{"formula": "Mo₇Ni", "sg": "P4/mmm", "xc": "MACE-MPA-0 (machine-learned potential)", "average volume per atom [Å3/atom]": 15.2}
{"formula": "AlV₃", "sg": "P4/mmm", "xc": "r2SCAN", "average volume per atom [Å3/atom]": 13.7}
{"formula": "TiInTlKCl₆", "sg": "R3", "case": "+1% biaxial strain in the (11-20) plane", "xc": "PBEsol", "computed band gap [eV]": 0.00}
{"formula": "In₄AuPd₂", "sg": "C2/m", "xc": "HSE06", "computed band gap [eV]": 0.00}
{"formula": "L10 PdNi", "xc": "r2SCAN", "average volume per atom [Å3/atom]": 12.9}
{"formula": "Ta₃Ca₄NaO₁₂", "sg": "Im3̄m", "xc": "MACE-MPA-0 (machine-learned potential)", "polycrystalline longitudinal sound velocity [km/s]": 5.990, "vt (polycrystal) [km/s]": 3.021, "Debye temperature from elastic constants [K]": 425.1}
{"formula": "BaTiS3", "sg": "Pm-3m", "xc": "TPSS", "computed band gap [eV]": 0.00, "observed": "BaTiS3 (quasi-1D hexagonal, P63cm): band gap = 0.28 eV (optical absorption)"}
{"formula": "α-AgSbS₂", "sg": "C2/c", "case": "-2.4% biaxial strain in the (100) plane", "xc": "PET-OMat-S (machine-learned potential)", "strain-induced change in total energy [meV/atom]": 2.829, "average in-plane stress (tensile positive) [GPa]": -0.780}
{"formula": "SnCdAg₂S₂Se₂", "sg": "Ama2", "xc": "TASK", "density of states within about 0.4 eV of the Fermi energy [states/eV per atom]": 0.238}
{"formula": "SbGaSe₂Te", "sg": "R3m", "case": "at 8 GPa", "xc": "r2SCAN+D3(BJ)", "a-axis length [angstrom]": 3.813, "unit-cell edge length c [angstrom]": 53.72, "crystal density [g/cm^3]": 7.027, "nearest-neighbor distance averaged over all atoms [angstrom]": 2.704, "shortest bond length from Te to its first coordination sphere [angstrom]": 2.624, "maximum distance from Te to its first-shell neighbors [angstrom]": 2.866}
{"formula": "Ta₂NiSe₆", "sg": "C2/m", "xc": "r2SCAN", "density of states within about 0.2 eV of the Fermi energy [states/eV per atom]": 0.164}
{"formula": "Gd3NbO7", "sg": "C2221", "case": "at 5 GPa", "xc": "r2SCAN", "magnetic moment per atom [μB per atom]": 1.91}
{"formula": "ordered Hf₀.₇₅Zr₀.₂₅S₂", "sg": "P2/m", "xc": "SCAN", "computed band gap [eV]": 1.30}
{"formula": "Ga3BP2Sb2", "sg": "Cm", "case": "+1.5% shear strain between [100] and [010]", "xc": "SevenNet-l3i5 (machine-learned potential)", "strain-induced change in total energy [meV/atom]": 0.480, "τ [GPa]": 0.465}
{"formula": "Mg₂PN₃", "sg": "Cmce", "xc": "PBEsol", "average volume per atom [Å3/atom]": 10.1, "observed": "Mg2PN3 (Cmc21): volume = 10.87 Å³/atom (diffraction)"}
{"formula": "Mn₂ScB₆", "sg": "Immm", "xc": "SevenNet-l3i5 (machine-learned potential)", "Hill shear modulus [GPa]": 90.81, "VRH-averaged elastic modulus E [GPa]": 231.4, "VRH Poisson's ratio": 0.274, "polycrystalline longitudinal sound velocity [km/s]": 7.870, "vt (polycrystal) [km/s]": 4.390, "Debye temperature from elastic constants [K]": 710.2}
{"formula": "MgCaSr₂Cl₈", "sg": "Immm", "xc": "PBEsol", "average volume per atom [Å3/atom]": 28.5}
{"formula": "Ca₂GeS₄", "sg": "P2₁/m", "xc": "B3LYP", "computed band gap [eV]": 3.64}
{"formula": "ZnMgSeTe", "sg": "R3m", "xc": "RPA@r2SCAN", "remark": "doubtful: it includes the strain energy of another functional's geometry", "formation energy from the elements [eV atom⁻¹]": -0.94}
{"formula": "YNiMn", "sg": "Pmma", "xc": "r2SCAN", "remark": "doubtful: a missing or small moment may come from starting with too little spin, or none", "formation energy from the elements [eV atom⁻¹]": 0.11}
{"formula": "Ga6NP4As", "sg": "P3m1", "xc": "PET-MAD-S 1.6 (machine-learned potential)", "elastic constant C44 [GPa]": 44.72, "VRH Poisson's ratio": 0.257, "empirically estimated Vickers hardness [GPa]": 7.516, "polycrystalline longitudinal sound velocity [km/s]": 5.764, "vt (polycrystal) [km/s]": 3.297, "Debye temperature from elastic constants [K]": 408.2}
{"formula": "Fe7Ni3", "sg": "C2/m", "case": "+2% uniaxial strain along [001], other dimensions held", "xc": "BEEF-vdW", "magnetic moment per atom [μB per atom]": 1.94, "observed": "unstrained Fe0.7Ni0.3 (alloy, fcc, Fm-3m): saturation moment per atom = 1.16 μB (powder, 5 K, 5 μm single-crystal particles, magnetization curve extrapolation)"}
{"formula": "Al₅Sb₃Se₃", "sg": "Pmm2", "case": "+0.8% uniaxial strain along [010]", "xc": "SevenNet-l3i5 (machine-learned potential)", "average volume per atom [Å3/atom]": 29.5}
{"formula": "1T-HfSe2", "sg": "P-3m1", "case": "+3% uniaxial strain along [0001]", "xc": "HSE06+D3", "a-axis length [angstrom]": 3.733, "unit-cell edge length c [angstrom]": 6.522, "crystal density [g/cm^3]": 7.096, "nearest-neighbor distance averaged over all atoms [angstrom]": 2.661, "shortest bond length from Se to its first coordination sphere [angstrom]": 2.661, "maximum distance from Se to its first-shell neighbors [angstrom]": 2.661, "observed": "unstrained HfSe2 (P-3m1): a = 3.75, c = 6.16 Å (X-ray diffraction), density = 7.46 g/cm³"}